compound	space group	case	measured	functional	remark	result
orthorhombic Al2 Ni3 Rh3	No. 47	-	-	MACE-MPA-0 (machine-learned potential)	without LO-TO splitting	highest phonon wavenumber at q = 0 (without LO–TO splitting) 309 cm^-1
tetragonal Ag1 Cu2 Hf1 Se4	No. 121	-	-	r²SCAN	-	formation energy per atom -0.6 eV per atom
moissanite-6H (SiC)	-	input structure in space group P63mc	volume 10.36 Å³/atom (6-layer polytype, diffraction)	non-SCC DFTB (tight binding)	-	V/N 11 Å^3/atom
tetragonal Ag8 Cd1	No. 139	-	-	PET-MAD-S 1.6 (machine-learned potential)	-	lowest zone-center optical phonon frequency (negative if imaginary) 84.24 cm^-1
tetragonal Ag5 Ni2 Ru1 Ti2	No. 123	-	-	HSE06	doubtful: it includes the strain energy of another functional's geometry	formation energy per atom 0.2 eV per atom
C2N2	Pbca	+2% biaxial strain in the (001) plane, other dimensions held	-	HSE06+D3	-	calculated minimum direct energy gap 6.298 eV
Sc4RuCo	I422	at 4 GPa	-	AM05	-	calculated energy band gap 0.0 eV
RbFeO6I	P312	at 10 GPa	-	HSE06	-	V/N 13 Å^3/atom